{"compound": "Fe5Pt3", "space_group": "#229", "method": "MACE-MPA-0 (machine-learned potential)", "heat of formation [eV atom⁻¹]": -0.10}
{"compound": "PtMoTe4", "space_group": "#187", "method": "r2SCAN", "electronic density of states near the Fermi level (within about 0.2 eV) [states/eV per atom]": 0.407}
{"compound": "La", "space_group": "I4/mmm", "method": "r²SCAN+SOC", "remark": "doubtful: the cell is unstable against strain in DFT", "second-order elastic constant C11 [GPa]": 17.65, "second-order elastic constant C12 [GPa]": 47.96, "second-order elastic constant C13 [GPa]": 14.35, "second-order elastic constant C33 [GPa]": 28.94, "second-order elastic constant C44 [GPa]": 12.04}
{"compound": "wurtzite aluminum arsenide", "system": "+4.5% shear strain between [0001] and [11-20]", "method": "HSE06@PBE", "calculated E_gap [eV]": 2.23, "experiment": "unstrained AlAs (F-43m): band gap 2.2 eV (298 K)"}
{"compound": "rhombohedral lanthanum ferrite", "system": "-4.5% biaxial strain in the (0001) plane", "method": "PBEsol", "calculated E_gap [eV]": 0.54}
{"compound": "GaAl2P3", "space_group": "Imm2", "method": "PBEsol", "bulk modulus [GPa]": 86}
{"compound": "cesium strontium bromide", "space_group": "#62", "system": "+1% biaxial strain in the (001) plane", "method": "PBE0@PBE", "calculated E_gap [eV]": 6.36}
{"compound": "LuCu4Al8", "space_group": "#139", "system": "-0.5% biaxial strain in the (001) plane", "method": "r2SCAN", "volume [Å^3/atom]": 14.7}
{"compound": "AlB2-type hafnium diboride", "system": "-3% uniaxial strain along [0001]", "method": "PBEsol", "unit-cell edge length a [Å]": 3.146, "c-axis length [Å]": 3.346, "density [g/cm3]": 11.59, "average nearest-neighbor distance [Å]": 2.034, "minimum distance from B to its nearest neighbors [Å]": 1.816, "longest B–X distance (X = first-shell neighbor) [Å]": 1.816, "experiment": "unstrained HfB2 (AlB2 type, P6/mmm): density 11.2 g/cm³ (X-ray density); unstrained HfB2 (hexagonal, P6/mmm): a = 3.142, c = 3.476 Å"}
{"compound": "AlB2-type titanium diboride", "method": "PBEsol", "volume [Å^3/atom]": 8.4, "experiment": "volume 8.55 Å³/atom (diffraction)"}
{"compound": "Al4Cr3C6", "space_group": "R-3m", "system": "on the lattice of Al4Ta3C6", "method": "PBE", "electronic density of states near the Fermi level (within about 0.4 eV) [states/eV per atom]": 0.386, "spin polarization near the Fermi level [%]": 45.62, "highest spin magnetic moment among all atomic sites [μ_B]": 2.215}
{"compound": "cubic perovskite lanthanum titanium trioxide", "method": "PBE", "electronic density of states near the Fermi level (within about 0.2 eV) [states/eV per atom]": 0.398}
{"compound": "Au7Ag", "space_group": "#47", "system": "+1.5% uniaxial strain along [001], other dimensions held", "method": "PW91", "density of states at the Fermi level [states/eV per atom]": 0.299}
{"compound": "Zn3InScO6", "space_group": "R3m", "method": "r2SCAN", "density [g/cm3]": 5.505, "average nearest-neighbor distance [Å]": 1.989, "unit-cell edge length a [Å]": 3.357, "c-axis length [Å]": 41.91, "mean bond length between the Sc site and its 5 nearest neighbours [Å]": 2.013}
{"compound": "lithium chloride", "space_group": "#221", "method": "WC", "volume [Å^3/atom]": 16.8, "experiment": "LiCl (Fm-3m): volume 17.00 Å³/atom (diffraction)"}
{"compound": "Hf2GeSiO8", "space_group": "#119", "system": "+4.5% shear strain between [110] and [001]", "method": "HSE06@PBE", "calculated E_gap [eV]": 6.74}